First-principles data

orthorhombic Ba2SrTi3O9 (Pmm2) | GGA-PBE | E_form: -3.11 eV atom⁻¹
tetragonal ditantalum silicide (I4/mcm) | GGA-PBEsol | volume: 15.9 Å3/atom
orthorhombic Zr2CSi (Pmmn), P = 1.5 GPa | r²SCAN | unit cell dimension a: 3.319 angstrom | b-axis lattice constant: 5.147 angstrom | lattice parameter c: 7.547 angstrom | density: 5.732 g/cc | mean distance to the closest neighbouring atom: 2.377 angstrom | minimum distance from C to its nearest neighbors: 2.294 angstrom
monoclinic TiSi3O8 (C2/m), (010)-plane biaxial strain: +1.5% | rigid-ion Morse (force field) | ΔE vs. the undeformed cell: 4.583 meV atom⁻¹ | mean in-plane stress σ∥ (positive = tensile): 5.346 GPa
rhombohedral MgBi2TiO6 (R-3), (0001)-plane biaxial strain: -3% | GGA-PBEsol | volume: 11.7 Å3/atom
orthorhombic RuRhCo2Al4 (Pmm2), +1% axial strain in the [001] direction | GGA-PBEsol | maximum distance from Co to its first-shell neighbors: 2.927 angstrom | average transverse strain: -0.228 %
tetragonal tungstia (P4/nmm) | rev-vdW-DF2 | lowest ω_opt(Γ) (< 0 if imaginary): -137.7 1/cm
hexagonal molybdenum monophosphide | revPBE | density of electronic states g(E) within roughly 0.2 eV on either side of the Fermi level: 0.385 states/eV per atom | Fermi-surface average of vF: 6.271 10⁵ m/s
tetragonal Co4HfZrSi4 (P4/mmm), +3.6% axial strain in the [110] direction | r²SCAN | volume: 13.4 Å3/atom
tetragonal InAlP2 (P-4m2) | r²SCAN | C33: 114.2 GPa | C44: 54.16 GPa
GaAlAsSb (P3m1), -2% biaxial strain in the (0001) plane | GGA-PBEsol | lowest ω_opt(Γ) (< 0 if imaginary): 47.29 1/cm
Ti (Fm-3m), +0.8% uniaxial strain along [110] | spline MEAM (force field) | volume: 17.9 Å3/atom [lab value: unstrained Ti (P63/mmc): volume 17.64 Å³/atom (diffraction)]